First-principles data

Calculations on O2Rb2Zn [Cmcm, no. 63] with r2SCAN yield an atomic volume of 21.4 Å3/atom. In the lab, O2Rb2Zn (P21/c) shows a volume of 21.15 Å³/atom (diffraction).